Within DFT-PBE, a (001) film of NiSi (about 8 Å thick) is found to have a cell parameter a of 3.351 Å, a cell length b of 5.190 Å, a ⟨d<sub>NN</sub>⟩ of 2.283 Å and a distance between the outermost atomic planes of 7.124 Å.
güggenite (MgCu<sub>2</sub>O<sub>3</sub>) was studied in DFT-PBE, where its cell parameter a equals 4.066 Å, its cell length b equals 9.508 Å, its lattice parameter c equals 3.244 Å, its ρ<sub>calc</sub> equals 5.279 g/cm³, its ⟨d<sub>NN</sub>⟩ equals 1.948 Å and its minimum atomic pair distance r<sub>min</sub> equals 1.912 Å. As measured, it has a = 4, b = 9.35, c = 3.19 Å (diffraction, on the paper's own axes).
Within DFT-PBEsol, a Li-for-Pb substitution (site 1 of 2) in Pb<sub>4</sub>SnSe<sub>5</sub> in No. 12 (1/12 substitution) is found to have a cell parameter a of 7.396 Å, a cell length b of 4.243 Å, a lattice parameter c of 17.56 Å, a mean distance between the dopant and its 6 nearest neighbours of 2.913 Å and a change in average atomic volume of -2.244 %.
Within DFT-PBEsol, ordered Mg<sub>0.75</sub>Zn<sub>0.25</sub>O in No. 166 is found to have a cell parameter a of 2.992 Å and a lattice parameter c of 29.22 Å.